| Compound | Space group | System | Method | Remark | Ionisation energy [eV] | experimental value |
|---|---|---|---|---|---|---|
| MoSTe | R3m | sheet, 1 layer | r2SCAN+rVV10 | doubtful | 6.06 | - |
| Ge6SiC(11-20) | P3m1 | 3.9 Å film | PBE | - | 4.63 | - |
| Al2O3 | R-3 | (11-20) surface, 9.6 Å film | HSE06@PBE | - | 8.66 | - |
| orthorhombic LaRhO3(001) | - | 10.9 Å film | r2SCAN | - | 4.42 | - |
| BN | - | C substituting for N in a sheet, 25% C | HSE06@PBE | - | 6.17 | - |
| zinc-blende SiGe | F-43m | (110) surface, 4.0 Å film, hydrogen-capped | PBE | - | 5.02 | - |
| Cd3S2Te(11-20) | P-3m1 | 8.0 Å film | rev-vdW-DF2 | - | 5.16 | - |
| Ge2Sc2Se5 | P-3m1 | two-dimensional crystal, 2 layers | LDA | - | 6.01 | - |
| tetradymite (Bi2Te2S) | R-3m | sheet, 2 layers | HSE06 | - | 5.57 | - |
| ordered Sr0.5Ca0.5H2(100) | Pmn21 | 3.7 Å film | optB88-vdW | - | 5.15 | - |
| cubic SrF2(111) | - | 6.7 Å film | PBE+D4 | - | 7.69 | SrF2 (Fm-3m): ionisation energy = 10.96 eV (printed as work function, Fermi energy plus half the gap) |
| ordered Hf0.5Zr0.5Se2 | C2/m | two-dimensional crystal, 4 layers | HSE06 | - | 5.93 | - |
| ordered Zr0.5Ti0.5O2 | - | (100) surface slab, about 10 Å thick, with Se for the outermost O | PBEsol | - | 6.92 | - |
| ordered In0.5Al0.5Sb(11-20) | P3m1 | 6.7 Å film | HSE06@PBE | - | 5.24 | - |
| α-Sn(111) | Fd-3m | 15.1 Å film, hydrogen-capped | r2SCAN+rVV10 | - | 4.64 | - |
| BeSiP2 | - | (11-20) surface slab, about 11 Å thick (on the ordered crystal's own axes), with As for the outermost P | HSE03 | - | 5.51 | - |
| CdTe | - | (110) film, about 12 Å thick, with Se for the outermost Te | PBEsol | - | 5.43 | - |
| delafossite CuInO2(11-20) | R-3m | 8.4 Å film | r2SCAN | - | 4.47 | - |
| wurtzite InN(11-20) | P63mc | 5.3 Å film | RPBE | - | 5.03 | - |
| 3C-GaP(110) | - | 5.8 Å film | PBE | - | 5.36 | ionisation energy = 6.01 eV ((110) face) |
| ordered TiNCl0.5Br0.5 | R3m | two-dimensional crystal, 2 layers | revPBE | doubtful | 5.41 | - |
| ordered Cd0.5Zn0.5Br2 | C2/m | two-dimensional crystal, 1 layer | PBE+D3 | - | 7.23 | - |
| CuPt-ordered In0.5Ga0.5Sb(11-20) | R3m | 8.9 Å film | HSE06+D3(BJ) | - | 4.91 | - |
| InScO3 | C2/m | (001) surface, 19.7 Å film | PBEsol | - | 6.48 | - |
| ordered Ge0.5Si0.5O2(110) | I41md | 8.6 Å film | HSE06@PBE | - | 9.89 | - |
| CdHgZnTe3(11-20) | P3m1 | 9.0 Å film | PBEsol | - | 5.13 | - |
| rutile SnO2 | P42/mnm | (100) surface, 9.5 Å film | PBEsol | - | 8.08 | SnO2 (P42/mnm): ionisation energy = 7.9 eV (valence band maximum relative to vacuum) |
| rock salt RbCl(001) | - | 10.0 Å film | PBE | - | 6.00 | - |
| In2GaAs3(11-20) | P3m1 | 4.2 Å film | PBEsol | - | 5.18 | - |
| Al3As2Sb(100) | Imm2 | 8.3 Å film | HSE06 | - | 5.66 | - |
| Bi2BrI5 | - | sheet | PBE+D3(BJ) | doubtful | 6.56 | - |
| ordered W0.5Mo0.5Se2 | Cc | two-dimensional crystal, 1 layer | LDA | - | 5.42 | - |